According to DFT-r2SCAN, Pb4S3Se (space group Pmmm) (-3.6% biaxial strain in the (001) plane) has a volume per atom of 26.2 Å^3/atom.
According to DFT-PBE, elemental silicon (space group Ia-3) (-1% biaxial strain in the (001) plane) has a volume per atom of 18.2 Å^3/atom. Measurements on unstrained Si (Ia-3) find a volume of 18.26 Å³/atom (diffraction).
At the PBE+D3(BJ) level, WReSe<sub>4</sub> (space group P-6m2) (at 0.5 GPa) shows a volume per atom of 19.4 Å^3/atom.
At the rev-vdW-DF2 level, ZnPb<sub>2</sub>SnO<sub>5</sub> (space group P3m1) (-0.8% biaxial strain in the (0001) plane) shows a volume per atom of 15.9 Å^3/atom.
According to revPBE, Na<sub>4</sub>CdTl<sub>3</sub> (space group P-4m2) (-1% biaxial strain in the (100) plane) has a volume per atom of 28.2 Å^3/atom.
At the DFT-PBEsol level, InGeSbTe<sub>4</sub> (space group I-4m2) shows a volume per atom of 30.1 Å^3/atom.
At the MACE-MPA-0 (machine-learned potential) level, C<sub>3</sub>Si<sub>2</sub> (space group R3m) shows a volume per atom of 9.8 Å^3/atom.
According to DFT-PBE, NbSi<sub>5</sub>C<sub>3</sub>Ge<sub>3</sub> (space group P3m1) has a volume per atom of 16.1 Å^3/atom.
According to DFT (LDA), K<sub>2</sub>PtSeS (space group Pmmm) (-1.6% biaxial strain in the (001) plane) has a volume per atom of 23.4 Å^3/atom.
At the DFT-PBEsol level, RbMg<sub>4</sub>LaAs<sub>4</sub> (space group P2/m) shows a volume per atom of 25.2 Å^3/atom.
According to DFT-PBE, BaPbSn<sub>2</sub>O<sub>6</sub> (space group Pmm2) (at 8 GPa) has a volume per atom of 13.7 Å^3/atom.
At the DFT-PBE level, Y<sub>3</sub>GaAs<sub>4</sub> (space group P3m1) (at 8 GPa) shows a volume per atom of 26.2 Å^3/atom.
At the DFT-PBE level, TaNbC2 (space group P-6m2) (P-6m2 order with 25% unlike pairs) shows a volume per atom of 11.6 Å^3/atom.
According to DFT-PBE, ScGaO3 (space group I4/mcm) has a volume per atom of 10.7 Å^3/atom.
At the EAM (force field) level, tetragonal elemental tantalum (space group P4<sub>2</sub>/mnm) (-1% biaxial strain in the (001) plane) shows a volume per atom of 18.0 Å^3/atom. Measurements on unstrained Ta (P-421m) find a volume of 18.41 Å³/atom (diffraction).
According to optB88-vdW, Sc2AlN3 (space group Immm) has a volume per atom of 10.5 Å^3/atom.
At the MACE-MPA-0 (machine-learned potential) level, HfNbO6Sr2 (space group P4/mmm) shows a volume per atom of 13.9 Å^3/atom.
At the DFT-PBE level, cubic platinum dibismuthide shows a volume per atom of 26.6 Å^3/atom. Experiment gives PtBi2 (Pa-3) a volume of 25.08 Å³/atom (diffraction).
According to revPBE, 2H-indium monoarsenide has a volume per atom of 30.1 Å^3/atom. As measured, InAs (F-43m) has a volume of 27.79 Å³/atom (diffraction).
According to DFT-PBEsol, CdMg3Se4 (space group Amm2) has a volume per atom of 27.9 Å^3/atom.
At the DFT-PBEsol level, H<sub>2</sub>TeO<sub>3</sub> (space group P1) (at 5 GPa) shows a volume per atom of 9.4 Å^3/atom.
According to PET-OMAD-S (machine-learned potential), GeSi<sub>2</sub>O<sub>6</sub> (space group C2) (+1.2% uniaxial strain along [001]) has a volume per atom of 13.2 Å^3/atom.
At the DFT-PBE level, CsCl-type AlRu shows a volume per atom of 13.5 Å^3/atom. As measured, AlRu (Pm-3m) has a volume of 13.39 Å³/atom (diffraction).
At the DFT-r2SCAN level, In<sub>2</sub>GaAs<sub>2</sub>Sb (space group Imm2) shows a volume per atom of 28.5 Å^3/atom.